Calculated properties

We ran r2SCAN+D3(BJ) on WSSe (P3m1) and found that its unit cell dimension a is 3.233 Å, its unit-cell edge length c is 25.47 Å, its ρ is 8.498 g/cm^3, its mean nearest-neighbour distance is 2.449 Å and its mean interlayer spacing ⟨d⟩ is 6.367 Å. When O replacing N (next to 3 In and 3 Sc) in Sc3InN4 (R-3m) (6.25% O-doped) is calculated with GGA-PBEsol, the unit cell dimension a is 3.200 Å, the unit-cell edge length c is 31.18 Å, the mean dopant-site bond length (CN = 6) is 2.315 Å and the relative change in volume per atom is -0.146 %. We ran GGA-PBE on La2ScAlO6 (R-3) and found that its unit cell dimension a is 5.615 Å, its unit-cell edge length c is 13.53 Å, its ρ is 6.009 g/cm^3, its mean nearest-neighbour distance is 2.046 Å and its mean separation ⟨d⟩ between lanthanum and its 3 closest neighbors is 2.414 Å. When P replacing N (next to 3 Ti and 3 V) in VZrTiN3 (P3m1) (1 of 12 replaced) is calculated with GGA-PBEsol, the unit cell dimension a is 3.094 Å, the unit-cell edge length c is 7.479 Å, the mean dopant-site bond length (CN = 6) is 2.341 Å and the relative change in volume per atom is 5.033 %. We ran GGA-PBE on Hg substituting for In in InBP2 (R3m) (1 in 7) and found that its unit cell dimension a is 3.636 Å, its unit-cell edge length c is 19.11 Å, its mean dopant-site bond length (CN = 4) is 2.488 Å and its relative change in volume per atom is -1.388 %. We ran GGA-PBEsol on ScInN2 (C2/m) and found that its unit cell dimension a is 14.11 Å, its unit cell dimension b is 3.248 Å, its unit-cell edge length c is 6.407 Å, its ρ is 6.558 g/cm^3, its mean nearest-neighbour distance is 2.247 Å and its conventional unit cell angle β is 103.6 deg. We ran r²SCAN on B2 MgSc (Pm-3m) and found that its unit cell dimension a is 3.598 Å. When it is measured, a = 3.597 Å (CsCl type, 298 K). When Sb substituting for Mg in InGaMgO4 (R3m) (1 in 4) is calculated with GGA-PBE, the unit cell dimension a is 3.417 Å, the unit-cell edge length c is 26.45 Å, the mean dopant-site bond length (CN = 4) is 2.187 Å and the relative change in volume per atom is 5.450 %. When In2Ga2Se3Te (Pm) is calculated with PBE+D3(BJ), the unit cell dimension a is 6.871 Å, the unit cell dimension b is 3.957 Å, the unit-cell edge length c is 8.573 Å, the ρ is 5.419 g/cm^3, the mean nearest-neighbour distance is 2.547 Å and the conventional unit cell angle β is 105.3 deg. When AuBe5-type ZrNi5 (F-43m) is calculated with GGA-PBE, the unit cell dimension a is 6.704 Å. In the lab, it shows a = 6.708 Å (powder, X-ray diffraction). When Sn3CGe2 (P3m1) is calculated with GGA-PBEsol, the unit cell dimension a is 4.057 Å and the unit-cell edge length c is 10.13 Å. We ran GGA-PBEsol on ScGa2AlN4 (P-42m) and found that its unit cell dimension a is 4.579 Å, its unit-cell edge length c is 4.516 Å, its ρ is 4.690 g/cm^3, its mean nearest-neighbour distance is 1.942 Å and its mean separation ⟨d⟩ between aluminum and its 4 closest neighbors is 1.909 Å. When Mo replacing Zr in ZrTi3N4 (Cmmm) (1 of 4 replaced) is calculated with GGA-PBE, the unit cell dimension a is 6.119 Å, the unit cell dimension b is 8.654 Å, the unit-cell edge length c is 3.061 Å, the mean dopant-site bond length (CN = 6) is 2.210 Å and the relative change in volume per atom is -1.230 %. When Co substituting for Ni (site 3 of 3) in Ni5Te8 (P-3m1) (1 in 10) is calculated with GGA-PBE, the unit cell dimension a is 7.839 Å, the unit-cell edge length c is 5.372 Å, the mean dopant-site bond length (CN = 8) is 2.622 Å and the relative change in volume per atom is 0.407 %. We ran DFT-LDA on Mo substituting for Ta in TiTaNbC3 (I4mm) (1 in 5) and found that its unit cell dimension a is 3.094 Å, its unit-cell edge length c is 13.10 Å, its mean dopant-site bond length (CN = 6) is 2.189 Å and its relative change in volume per atom is -0.555 %. We ran GGA-PBEsol on a two-dimensional (2D) nanosheet of BiSbSTe2 and found that its unit cell dimension a is 4.158 Å, its unit cell dimension b is 7.221 Å and its thickness d from the bottommost to the topmost atom is 6.936 Å.